| crystal | symmetry | system | theory | remark | result | measured |
|---|---|---|---|---|---|---|
| Cu4InGa3O8 | P-3m1 | +0.75% shear strain between [11-20] and [0001] | PBEsol | - | strain energy 0.086 meV per atom; shearing stress 0.200 GPa | - |
| PbLaP | P-6m2 | - | PBE | - | calculated energy gap 0.00 eV | - |
| CuGaAlS4 | - | nanosheet | WC | doubtful: it includes the strain energy of another functional's geometry | formation energy from the elements -0.60 eV per atom | - |
| Ru7B3 | P63mc | -1% biaxial strain in the (10-10) plane | r2SCAN | - | c lattice constant 4.663 angstrom; D_calc 10.91 g/cc; mean nearest-neighbor separation 2.126 angstrom; minimum first-shell coordination distance d_min of Ru 2.111 angstrom; longest Ru bond length in the first coordination shell 2.204 angstrom; εzz (z normal to the (10-10) plane) 0.986 % | unstrained Ru7B3 (D10_2 (Fe3Th7 type), P63mc): a = 7.465, c = 4.715 Å; unstrained Ru7B3 (P63mc): density = 10.789 g/cm³ (X-ray) |
| ZnCdS2 | P-4m2 | - | PBEsol+D3(BJ) | - | mean atomic volume 21.5 Å³ per atom | - |
| TiZrSr2O6 | P4mm | at 4 GPa | PET-MAD-S 1.6 (machine-learned potential) | - | mean atomic volume 12.9 Å³ per atom | - |
| Ni3Co3Fe2 | Pmmm | - | MEAM (force field) | - | mean atomic volume 11.2 Å³ per atom | - |
| InCrV2O8 | C2/m | -2% biaxial strain in the (001) plane | PBEsol | - | largest on-site spin moment 2.625 μB; strain energy 6.548 meV per atom; average in-plane stress (σxx + σyy)/2 (tensile > 0) -3.935 GPa | - |
| BC2N | Pmm2 | -0.75% biaxial strain in the (100) plane | SevenNet-0+D3(BJ) (machine-learned potential) | - | softest optical mode frequency at q = 0 (negative if unstable) 628.2 cm⁻¹ | - |
| cubic K2SiF6 | Fm-3m | +1.6% uniaxial strain along [001], other dimensions held | PBE | - | electron effective mass 0.58 m0 | - |
| La3Cs3Si2I4 | Cc | - | PET-OMat-S+D3(BJ) (machine-learned potential) | - | formation energy from the elements -0.99 eV per atom | - |
| VTa2C3 | P-6 | - | PET-OMat-S (machine-learned potential) | - | mean atomic volume 11.3 Å³ per atom | - |
| Si2CO6 | C2 | - | PBEsol | - | formation energy from the elements -2.21 eV per atom | - |
| TaScSr2O6 | C2/c | ε_biax = +1% in the (001) plane | MACE-MPA-0 (machine-learned potential) | - | softest optical mode frequency at q = 0 (negative if unstable) -63.19 cm⁻¹ | - |
| LuCsC2O6 | C2/c | at 5 GPa | SevenNet-0 (machine-learned potential) | - | mean atomic volume 13.1 Å³ per atom | - |
| Sn2GeC | Pm | - | PBEsol | - | mean atomic volume 20.6 Å³ per atom | - |
| TiSiC2 | Cm | - | PBE | - | mean atomic volume 11.8 Å³ per atom | - |
| VWO4 | Cmmm | - | PBE | - | DOS within ~0.2 eV of EF 0.442 states/eV per atom; spin polarization P close to the Fermi level 58.78 %; largest on-site spin moment 1.673 μB | - |
| aluminum niobate | P-4m2 | - | GW (G0W0 from PBE) | - | calculated energy gap 3.48 eV | - |
| Pt6Ge2Si | P-62m | +2% uniaxial strain parallel to [1-100] | PBE | - | DOS within ~0.2 eV of EF 0.222 states/eV per atom; strain energy 1.630 meV per atom; tension-positive uniaxial stress 1.669 GPa | - |
| SnSi3 | P-4m2 | +1.2% shear deformation between [001] and [100] | LDA | doubtful: the gap is so narrow that the bands may be crossed or inverted | calculated energy gap 0.09 eV | - |
| TiWGe2Si2 | C2 | - | PBEsol | - | mean atomic volume 14.4 Å³ per atom | - |
| BiAu2 | P63/mmc | at 1.5 GPa | PBEsol | - | a 5.039 angstrom; c lattice constant 5.739 angstrom; D_calc 15.87 g/cc; mean nearest-neighbor separation 2.870 angstrom; minimum first-shell coordination distance d_min of Au 2.870 angstrom; longest Au bond length in the first coordination shell 3.244 angstrom | BiAu2 (maldonite, Fd-3m) at ambient pressure: density = 15.46 g/cm³ |
| barium chloride | Pnma | - | MACE-MPA-0 (machine-learned potential) | - | mean atomic volume 30.9 Å³ per atom | volume = 29.24 Å³/atom (diffraction) |
| Bi2Al2Au | C2/c | - | MACE-MPA-0 (machine-learned potential) | - | GH 12.41 GPa; modulus of elasticity (Hill average) 34.62 GPa | - |
| TaSbO5 | C2/m | - | SevenNet-l3i5 (machine-learned potential) | - | mean atomic volume 14.1 Å³ per atom | - |
| NiC6 | P6/mmm | - | PBEsol | - | D_calc 3.805 g/cc; mean nearest-neighbor separation 1.549 angstrom; a 4.322 angstrom; c lattice constant 3.528 angstrom; average distance from the Ni site to its 12 nearest neighbors 2.282 angstrom | - |
| Ti2ZrBa3O9 | P-3m1 | +3% shear deformation between [0001] and [1-100] | PBEsol | - | mean nearest-neighbor separation 2.149 angstrom; minimum first-shell coordination distance d_min of Ba 2.810 angstrom; longest Ba bond length in the first coordination shell 2.937 angstrom | - |
| Ni7Si4 | P-6m2 | ε_biax = +1.5% in the (0001) plane | PET-OMat-S (machine-learned potential) | - | strain energy 6.554 meV per atom; average in-plane stress (σxx + σyy)/2 (tensile > 0) 5.976 GPa | - |
| cobalt aluminide | P213 | - | PET-OMat-S (machine-learned potential) | without LO-TO splitting | ω_max(Γ) 399 cm⁻¹ | - |
| Ni3RuSi4 | Pm | ε_biax = -0.5% in the (001) plane | GFN1-xTB (tight binding) | doubtful: it relaxed to a cell whose proportions differ from the given one's by over 8% | strain energy 0.258 meV per atom; average in-plane stress (σxx + σyy)/2 (tensile > 0) -0.764 GPa | - |
| Zn2CdMg3O6 | P3m1 | - | HSE06@PBE | - | calculated energy gap 3.25 eV | - |